DFT results

According to r²SCAN+rVV10, strontium indium nitride (Sr₄In₂N) (I4₁/amd, #141) has an ωp (maximum over directions) of 2.40 eV and a plasma frequency spread Δωp (max − min) of 1.29 eV.
Experiment gives In2Ge2O7 (C2/m) a band gap of 4.43 eV. According to DFT-HSE06, indium digermanate (Fd-3m, #227) has a theoretical band-gap energy of 3.16 eV.
As measured, NaCrSe2 (R-3m) has an ordered moment of 2.3 μB (for Cr, neutron diffraction) and a saturation moment per atom of 0.75 μB (single crystal, in a saturating field, 2 K, SQUID magnetometry). According to r²SCAN+rVV10, sodium chromium selenide (NaCrSe₂) (R-3m, #166) (remark: the magnetic order is undecided) has a largest atomic magnetic moment of 2.96 μ_B, a saturation magnetisation μ_0M_s of 0.43 T and an E(lowest non-FM order) − E(FM) of 0.0 meV per magnetic atom.
According to DFT-r2SCAN, ZrGeTe₄ (Cmc2₁, #36) has a magnetic moment of 0.00 μB/atom.
According to DFT-r2SCAN, sodium thallium chloride (NaTl₃Cl₄) (Pm-3m, #221) has an optical dielectric constant of 3.75, a lowest optical phonon frequency of -67 cm-1 and a highest Γ-point phonon frequency including LO–TO splitting of 180 cm-1.
When WO2I2 (phase not stated) is measured, the density is 6.39 g/cm³. At the DFT-r2SCAN level, tungsten diiodide dioxide (C2/c, #15) shows a density of 6.14 g/cm^3, a signed distance to the hull of all other phases (positive above) of -31 meV per atom and a cohesive energy of 4.58 eV per atom.
According to r²SCAN+rVV10, BPH₄ (Amm2, #38) has a density of 1.27 g/cm^3 and a cohesive energy of 3.37 eV per atom.
At the phonons alone in PBEsol, at 300 K level, SrZn₂ intermetallic (Imma, #74) shows an electron mean free path at 300 K of 5.5 nm.